Computed values

Within DFT-LDA, ordered In0.5Al2.5N2As (#146) ((0001)-plane biaxial strain: +1.6%) is found to have a cell volume per atom of 15.7 Å³ per atom.
Within MACE-MPA-0 (machine-learned potential), Y3NiZn2Al3 (#189) is found to have a bulk modulus B0 of 68 GPa.
ZnAlAsSe (#160) ((0001)-plane biaxial strain: -1.5%) was studied in r²SCAN, where its lattice parameter along the a axis equals 3.949 Å, its lattice constant c equals 19.78 Å, its theoretical density equals 4.591 g/cc, its mean nearest-neighbour (NN) spacing equals 2.422 Å, its shortest Zn nearest-neighbour distance equals 2.417 Å and its maximum first-shell bond length around zinc equals 2.465 Å.
Fe2PtPd (#123) was studied in GGA-PBEsol (remark: without LO-TO splitting), where its highest phonon wavenumber at q = 0 (without LO–TO splitting) equals 248 cm-1.
Within HSE, Ba2RuRhGe2 (#115) (remark: doubtful: it relaxed to a cell whose proportions differ from the given one's by over 8%) is found to have a near-Fermi-level density of states (DOS, window half-width ≈ 0.2 eV) of 0.700 states/eV per atom, a Hill-averaged shear modulus GH of 18.33 GPa, a polycrystalline Young's modulus (Hill) of 43.71 GPa, a C11 of 116.5 GPa, a C12 of 26.69 GPa and a C13 of 8.01 GPa.
Within GGA-PBEsol, AuAs (#164) is found to have a c-axis resistivity–mean free path product of 18.41 10⁻¹⁶ Ω m².
Within SG4, BeZnSe2 (Cm) (remark: doubtful: it includes the strain energy of another functional's geometry) is found to have a formation energy of -0.67 eV atom⁻¹.
Within DFT-LDA, TiZr3SSe7 (P3m1) is found to have a cell volume per atom of 22.0 Å³ per atom.
Within r²SCAN, Ca4O3 (#215) (remark: without LO-TO splitting) is found to have a highest phonon wavenumber at q = 0 (without LO–TO splitting) of 398 cm-1.
ZnO (F-43m) (+2.4% uniaxial strain along [001], other dimensions held) was studied in Tersoff (force field) (remark: without LO-TO splitting), where its highest phonon wavenumber at q = 0 (without LO–TO splitting) equals 693 cm-1. In the lab, unstrained ZnO (P63mc) shows a highest zone-centre phonon of 551.7 cm⁻¹ (single crystal, 10 K, inelastic neutron scattering).
Within evGW@r²SCAN, GaAl2P2As (#156) is found to have a computed min. direct gap of 2.914 eV.
Within GGA-PBEsol, ZrO2 (Pca21) (-1% biaxial strain in the (010) plane) is found to have a computed min. direct gap of 4.028 eV. As measured, unstrained ZrO2 (monoclinic, P21/c) has a smallest direct gap of 5.3 eV (electron energy loss spectroscopy).
TaNb3Au6 (Amm2) was studied in DFT-LDA, where its near-Fermi-level density of states (DOS, window half-width ≈ 0.4 eV) equals 0.723 states/eV per atom.
2H-molybdenum ditelluride (#194) (+2% [0001] uniaxial strain) was studied in r²SCAN+rVV10 (remark: without LO-TO splitting), where its highest phonon wavenumber at q = 0 (without LO–TO splitting) equals 293 cm-1. Experimentally, unstrained MoTe2 (P63/mmc) has a highest zone-centre phonon of 290 cm⁻¹ (micro-Raman).
TiIrAs (#189) was studied in MS-PBEl, where its formation energy equals -0.73 eV atom⁻¹.
InAl2N3 (I-4m2) (at 5 GPa) was studied in r²SCAN, where its lattice parameter along the a axis equals 3.201 Å, its lattice constant c equals 13.66 Å, its theoretical density equals 5.004 g/cc, its mean nearest-neighbour (NN) spacing equals 1.929 Å, its shortest In nearest-neighbour distance equals 2.118 Å and its maximum first-shell bond length around indium equals 2.118 Å.
Cu3PtGa4 (P4/mmm) (on the lattice of Ir3PtGa4) was studied in GGA-PBEsol, where its near-Fermi-level density of states (DOS, window half-width ≈ 0.2 eV) equals 0.357 states/eV per atom.
MgScRh (I4mm) was studied in optPBE-vdW, where its longitudinal sound speed in the polycrystalline material equals 4.843 km/s, its polycrystalline shear wave velocity equals 2.629 km/s and its ΘD (elastic) equals 329.1 K.
Ta2O5 (tantalum(V) oxide) (#59) (+1.5% [010] uniaxial strain) was studied in GW (G0W0 from r²SCAN), where its computed min. direct gap equals 4.483 eV. Measurements on unstrained Ta2O5 (Amm2) find a band gap of 4.0 eV (powder, diffuse reflectance).
Within r²SCAN, ScZrZn4Ga2 (#187) is found to have a formation energy of -0.27 eV atom⁻¹.
Within SCAN, Zr2Ni2GaSb (#122) (remark: doubtful: it includes the strain energy of another functional's geometry) is found to have a formation energy of -0.86 eV atom⁻¹.
Within r²SCAN, Sr2Ag3In (#8) (at 3 GPa) is found to have a computed band gap Eg of 0.00 eV.
Within PET-OMat-S+D3(BJ) (machine-learned potential), ordered In0.5Ga0.5BN2 (#38) is found to have a cell volume per atom of 9.3 Å³ per atom.
Au2CuSn (#160) ((10-10)-plane biaxial strain: -1.5%) was studied in vdW-DF-cx (remark: doubtful), where its E(ε) − E(0) equals 1.312 meV/atom.